First-principles data

TaV₂Ru in F4̄3m, no. 216, (110) surface, 4.3 Å thick layer by DFT (LDA) -> workfunction 4.36 eV
HfTiVSe₆, 2D sheet by DFT-HSE06 -> electronic density of states near the Fermi level (within about 0.4 eV) 0.204 states/eV per atom, spin polarization near the Fermi level 39.09 %, largest single-site spin moment (m_max) 1.702 μB
TaB₂ in I4₁/amd, no. 141, (100) surface, 4.8 Å thick layer by DFT-HSE06 -> calculated band gap 0.00 eV; vs lab value: bulk TaB2 (phase not stated): band gap = 0 eV (metallic, no gap)
Hf₉Se₂S₁₆ in C2/m, no. 12, pair arrangement: intermediate by rSCAN -> calculated max. energy gap near EF 1.386 eV, calculated E_gap (HOMO-LUMO) 1.386 eV
SrPd₂P₄, slab cut parallel to the (100) plane, thickness ≈ 10 Å, indices referred to the ordered cell, Sb substituted for the outermost P by BEEF-vdW -> calculated band gap 0.00 eV
MoO₂ in Fm3̄m, no. 225, F at the O position (FO), 1 out of 32 by DFT-HSE06 (remark: doubtful: it includes the strain energy of another functional's geometry) -> ΔE_sub 1.35 eV
Zr₄Bi₃ in I4̄3d, no. 220, Sn at the Bi position (SnBi), 1 out of 12 by DFT-r2SCAN -> lattice parameter a 8.811 angstrom, mean distance between the dopant and its 8 nearest neighbours 2.996 angstrom, atomic volume change ΔΩ/Ω0 -0.463 %
GaAlCl₄ in P2₁/c, no. 14, S at the Cl position (SCl) (site 2 of 4), 1 out of 16 by rVV10 (remark: doubtful: the result may have an error that comes from the set-up or the analysis) -> largest single-site spin moment (m_max) 0.224 μB
Mg2HfIn in P4/mmm by r²SCAN+SOC -> electronic density of states near the Fermi level (within about 0.4 eV) 0.415 states/eV per atom
Ca₂YAgSe₄ in P2/m, no. 10 by B1WC -> cell volume per atom 24.2 Å3/atom
Cu₂Sn₃, slab cut parallel to the (0001) plane, thickness ≈ 8 Å, Ni substituted for the outermost Cu by DFT-PBEsol (remark: doubtful) -> electronic density of states near the Fermi level (within about 0.2 eV) 0.635 states/eV per atom
CoPt₂ in Cmcm, no. 63, (001) surface, 9.5 Å thick layer by optPBE-vdW -> calculated band gap 0.00 eV
Ge₃Si in P2₁/m, no. 11, (100) surface, 13.7 Å layer with hydrogen surface passivation by DFT (LDA) -> ionization potential 4.43 eV
Hf₂WGa₂ in P4/mbm, no. 127, neutral Hf-on-Ga antisite (HfGa), 30-atom supercell, referenced to the pure elements by optPBE-vdW (remark: doubtful: it includes the strain energy of another functional's geometry) -> energy of formation 3.40 eV
NbNi₂ in I4/mmm, no. 139 by DFT-PBEsol -> electronic density of states near the Fermi level (within about 0.4 eV) 0.617 states/eV per atom
orthorhombic CaTiO3 in Pnma, Ta substituting for Ti, 1 in 8 by DFT-HSE06 (remark: doubtful: the moment doesn't fit the electron count, so bands are partly filled on this k-mesh) -> calculated max. energy gap near EF 3.880 eV, calculated E_gap (HOMO-LUMO) 0.000 eV, total spin magnetic moment of the cell 0.500 μB, largest single-site spin moment (m_max) 0.069 μB; vs lab value: undoped CaTiO3 (orthorhombic, Pnma): band gap = 3.6 eV
Sc₃CP in Cmcm, no. 63 by HSE03 -> calculated band gap 0.00 eV
Y5Bi4Te in I4/m by DFT (LDA) (remark: doubtful) -> electronic density of states near the Fermi level (within about 0.4 eV) 0.306 states/eV per atom
MnAu₄Al₂ in I4/mmm, no. 139, Mg at the Mn position (MgMn), 1 out of 4 by DFT-r2SCAN (remark: doubtful: it relaxed to a cell whose proportions differ from the given one's by over 8%) -> electronic density of states near the Fermi level (within about 0.4 eV) 0.333 states/eV per atom, spin polarization near the Fermi level -2.43 %, total spin magnetic moment of the cell 4.555 μB, largest single-site spin moment (m_max) 4.087 μB
WZ AlAs by TASK -> electron band mass 0.31 m_e; vs lab value: AlAs (zincblende, F-43m): electron mass = 0.35 m_e (X minimum)
Ba₂NiF₆, slab cut parallel to the (0001) plane, slab thickness of about 9 Å, surface indexed in the ordered cell by rVV10 -> calculated band gap 2.09 eV
Fe₅Ir₄ in I4/mmm, no. 139 by MACE-MPA-0 (machine-learned potential) (remark: not the ground state) -> elastic tensor component C44 145.8 GPa, Poisson's ratio (Hill) 0.273, polycrystalline longitudinal elastic wave velocity vl 4.765 km/s, speed of sound (shear waves, polycrystal) 2.662 km/s, elastic Debye temperature θD 374.6 K
Mn₆Co₅Ge in Cmmm, no. 65 by DFT-r2SCAN -> cell volume per atom 12.1 Å3/atom
HgCN₂ in C2/m, no. 12 by DFT-r2SCAN -> cell volume per atom 14.2 Å3/atom; vs lab value: HgCN2 (P21/c): volume = 15.25 Å³/atom (diffraction)